Formula & Symmetry & Functional & Remark & Pugh's ratio B/G & Longitudinal elastic wave velocity (v$_l$) [km s⁻¹] & Shear wave velocity [km s⁻¹] & Average speed of sound [km s⁻¹] & Debye temperature [K] & Minimum phonon thermal conductivity [W/(m K)] & expt. \\
\hline
TaVW & Imma, #74 & r2SCAN meta-GGA & metallic, and in good metals electrons carry most of the heat & 2.36 & 5.16 & 2.69 & 3.01 & 355 & 0.92 & - \\
AuAlSn & P4/nmm, #129 & r2SCAN meta-GGA & metallic, and in good metals electrons carry most of the heat & 4.66 & 3.56 & 1.46 & 1.65 & 177 & 0.47 & - \\
InAl$_2$SnS$_6$ & C2/c, #15 & r2SCAN meta-GGA & metallic, and in good metals electrons carry most of the heat & 2.52 & 5.24 & 2.67 & 2.99 & 317 & 0.75 & - \\
NaTi$_2$O$_4$ & Pnma, #62 & r2SCAN+U & metallic, and in good metals electrons carry most of the heat & 1.77 & 8.18 & 4.64 & 5.16 & 701 & 2.0 & - \\
Sn$_3$W(PO$_4$)$_6$ & R3, #146 & r2SCAN meta-GGA & - & 1.44 & 5.34 & 3.21 & 3.55 & 441 & 1.1 & - \\
fluorite-type SrCl$_2$ & - & r2SCAN+rVV10 & - & 2.53 & 4.40 & 2.24 & 2.51 & 246 & 0.54 & longitudinal speed of sound = 4.284 km/s (fluorite, 298 K, isotropic Hill average from single-crystal constants, Brillouin scattering elastic constants), transverse speed of sound = 2.168 km/s (fluorite, 300 K, isotropic Hill average from single-crystal constants, pulse ultrasonic elastic constants), mean speed of sound = 2.52 km/s (195 K, Debye average of orientation-averaged ultrasonic speeds), Debye temperature = 224 K (fluorite, calorimetric, from low-temperature specific heat) \\
MnPd$_2$Pt & P4/mmm, #123 & r2SCAN meta-GGA & metallic, and in good metals electrons carry most of the heat & 2.86 & 4.53 & 2.21 & 2.48 & 301 & 0.82 & - \\
Mn$_4$N$_3$ & I4/mmm, #139 & r2SCAN meta-GGA & metallic, and in good metals electrons carry most of the heat & 1.40 & 6.69 & 4.05 & 4.48 & 616 & 1.8 & - \\
Co$_2$Ni$_2$Cu & P-3m1, #164 & r2SCAN meta-GGA & metallic, and in good metals electrons carry most of the heat & 2.17 & 6.02 & 3.22 & 3.59 & 484 & 1.4 & - \\
α-ThP$_2$O$_7$ & - & r2SCAN meta-GGA & - & 3.78 & 6.43 & 2.85 & 3.21 & 364 & 0.98 & - \\
La3Pt8In & R3m & r2SCAN meta-GGA & metallic, and in good metals electrons carry most of the heat & 2.93 & 3.75 & 1.82 & 2.04 & 226 & 0.57 & - \\
Ta$_3$NbS$_6$ & P6$_3$22, #182 & r2SCAN meta-GGA & - & 1.42 & 5.32 & 3.21 & 3.55 & 400 & 0.94 & - \\
V$_2$W$_3$Cr$_4$ & P-3m1, #164 & r2SCAN meta-GGA & metallic, and in good metals electrons carry most of the heat & 1.72 & 5.35 & 3.06 & 3.40 & 425 & 1.1 & - \\
Pd$_2$Pt$_8$Zn & C2/m, #12 & r2SCAN meta-GGA & metallic, and in good metals electrons carry most of the heat & 3.58 & 4.24 & 1.91 & 2.16 & 260 & 0.74 & - \\
Mg$_5$TeSe$_4$ & I-4m2, #119 & r2SCAN+rVV10 & - & 2.98 & 4.50 & 2.17 & 2.44 & 241 & 0.54 & - \\
NiAs-type LaI & - & r2SCAN+rVV10 & metallic, and in good metals electrons carry most of the heat & 1.40 & 3.73 & 2.25 & 2.49 & 232 & 0.45 & - \\
V$_3$Sb$_4$ & C2/m, #12 & r2SCAN meta-GGA & metallic, and in good metals electrons carry most of the heat & 1.45 & 4.62 & 2.77 & 3.06 & 329 & 0.74 & - \\
MgAg$_6$Al$_5$ & Cmmm, #65 & r2SCAN meta-GGA & metallic, and in good metals electrons carry most of the heat & 4.93 & 4.22 & 1.69 & 1.91 & 223 & 0.65 & - \\
C$_6$H$_5$CuN$_4$O$_2$S & P2$_1$/c, #14 & r2SCAN+rVV10 & - & 2.31 & 3.81 & 2.00 & 2.24 & 302 & 0.89 & - \\
BaPd3Al2 & P6/mmm & r2SCAN meta-GGA & metallic, and in good metals electrons carry most of the heat & 2.32 & 4.59 & 2.40 & 2.68 & 298 & 0.73 & - \\
NdZnIn & P6$_3$/mmc, #194 & r2SCAN meta-GGA & metallic, and in good metals electrons carry most of the heat & 1.35 & 4.21 & 2.57 & 2.83 & 291 & 0.62 & - \\
Ca$_5$PtAg$_4$ & P4/mmm, #123 & r2SCAN meta-GGA & metallic, and in good metals electrons carry most of the heat & 2.26 & 3.59 & 1.89 & 2.12 & 218 & 0.49 & - \\
LuNiGa$_4$ & Cmcm, #63 & r2SCAN meta-GGA & metallic, and in good metals electrons carry most of the heat & 1.94 & 4.46 & 2.46 & 2.75 & 322 & 0.81 & - \\
Ba$_2$TmReO$_6$ & Fm-3m, #225 & r2SCAN meta-GGA & - & 2.17 & 5.58 & 2.98 & 3.33 & 407 & 1.1 & - \\
La$_3$Ga & P6$_3$/mmc, #194 & r2SCAN meta-GGA & metallic, and in good metals electrons carry most of the heat & 2.23 & 3.08 & 1.63 & 1.82 & 174 & 0.36 & - \\
TiSb3S8 & R-3m & r2SCAN+rVV10 & metallic, and in good metals electrons carry most of the heat & 1.62 & 4.06 & 2.36 & 2.62 & 275 & 0.61 & - \\
Y$_2$CoRuAl & Imm2, #44 & r2SCAN meta-GGA & metallic, and in good metals electrons carry most of the heat & 2.57 & 4.80 & 2.43 & 2.72 & 301 & 0.74 & - \\
VW$_2$ & Fmmm, #69 & r2SCAN meta-GGA & metallic, and in good metals electrons carry most of the heat & 2.53 & 5.23 & 2.66 & 2.98 & 360 & 0.96 & - \\
ZnPtTaO$_6$ & P4$_2$nm, #102 & r2SCAN meta-GGA & - & 2.87 & 5.80 & 2.83 & 3.18 & 423 & 1.3 & - \\
CaMoON$_2$ & P1, #1 & r2SCAN meta-GGA & - & 1.82 & 6.73 & 3.79 & 4.22 & 544 & 1.5 & - \\
Ca4AgAl3 & Pmm2 & r2SCAN meta-GGA & metallic, and in good metals electrons carry most of the heat & 1.73 & 4.86 & 2.78 & 3.09 & 304 & 0.63 & - \\
CuMn$_4$AlSe$_8$ & F-43m, #216 & r2SCAN meta-GGA & metallic, and in good metals electrons carry most of the heat & 3.15 & 4.39 & 2.07 & 2.33 & 250 & 0.62 & - \\